Simulation summary

* rock-salt LaSe in Fm-3m, #225, (0 0 1) face, t_film = 12.2 Å: BLYP (remark: doubtful: it includes the strain energy of another functional's geometry) γ_surf 0.36 J/m2
* TiPt3 in Cmmm, #65, neutral Pt monovacancy (VPt) (site 2 of 2), -0.5% biaxial strain in the (110) plane, 32-atom supercell: revPBE (remark: doubtful) DOS within ~0.4 eV of EF 0.514 states/eV per atom
* B27 FeB: GGA-PBEsol DOS within ~0.2 eV of EF 0.785 states/eV per atom, spin polarization P close to the Fermi level -76.29 %, largest atomic spin magnetic moment 1.177 μB; vs experiment: ordered moment 1.1 μB (for Fe, 4 K, magnetisation)
* ZrTiNbN3 in Imm2, (010) surface, 4.4 Å film: SevenNet-0 (machine-learned potential) γ_surf 1.16 J/m2
* Cu4O3 in I4_1/amd, #141, neutral O monovacancy (VO) (site 1 of 2), periodic cell with 28 atoms: r²SCAN (remark: doubtful) total magnetization of the cell 5.712 μB
* Zr5CN4 in C2/m, #12, (1 0 0) face, t_film = 9.3 Å: GGA-PBEsol computed energy band gap 0.00 eV
* ordered Mo0.75W0.25S1.25Se0.75 in P3m1, #156, neutral W-on-Mo antisite defect (WMo) (site 3 of 3), 36-atom cell, μi = μi(pure element): LDA (remark: doubtful: it includes the strain energy of another functional's geometry) defect formation enthalpy ΔHf 0.28 eV
* GaAlBAs3 in C222_1, #20: GGA-PBE a 5.498 Å, lattice constant b 16.12 Å, cell parameter along the c axis 5.415 Å
* brookite (TiO2), (0 1 0) face, t_film = 9.3 Å: HSE06 electron affinity (EA) 4.85 eV; vs experiment: TiO2 (phase not stated): electron affinity 4 eV
* TiSiN2S in Cm, #8: GGA-PBE εs 15.8
* Ge3SSeTe in P3m1, #156, (11-20) face, t_film = 7.9 Å: LDA electron affinity (EA) 4.22 eV
* TaW3 in Cmmm, (010) surface, 6.8 Å film: vdW-DF-C09 (remark: doubtful: it includes the strain energy of another functional's geometry) γ_surf 3.79 J/m2